DFT results

| Formula | Symmetry | System | Method | Atomic volume [A^3/atom] | experiment |
|---|---|---|---|---|---|
| calcium zinc oxide CaZnO₂ | P3m1 | -1% biaxial strain in the (0001) plane | DFT-PBEsol | 11 | - |
| magnesium manganese vanadium oxide Mg₂MnVO₆ | P4/mmm | - | PET-OMat-S (machine-learned potential) | 11 | - |
| Al5GaN6 | P31m | -3% uniaxial strain along [0001] | DFT (LDA) | 10 | - |
| zinc bismuth niobium nitride Zn₂BiNbN₄ | Pm | -1.5% biaxial strain in the (010) plane | DFT-PBEsol | 13 | - |
| CSi₃ | P3m1 | -0.5% biaxial strain in the (0001) plane | DFT (r2SCAN) | 15 | - |
| intermetallic Ba₃Ni₄Sn₈ | C2/m | - | DFT-PBE | 25 | - |
| Al | - | started as I4/mmm | DFT (LDA) | 16 | volume 16.41 Å³/atom (diffraction) |
| gallium scandium oxide GaSc₃O₆ | R3 | +1% biaxial strain in the (0001) plane | DFT-PBEsol | 11 | - |
| nickel palladium silicide NiPdSi₂ | Pmc2₁ | - | PET-OMat-S (machine-learned potential) | 14 | - |
| t-ZrO₂ | - | +3.6% uniaxial strain along [110] | DFT (LDA) | 11 | unstrained ZrO2 (P42/nmc): volume 11.13 Å³/atom (diffraction) |
| tungsten vanadium tin sulfide WVSn₂S₈ | C2/m | +0.75% uniaxial strain along [010] | PET-OMAD-S (machine-learned potential) | 22 | - |
| Pu2C3-type La₂C₃ | - | -0.5% uniaxial strain along [111] | MACE-MPA-0 (machine-learned potential) | 17 | unstrained La2C3 (I-43d): volume 17.14 Å³/atom (diffraction) |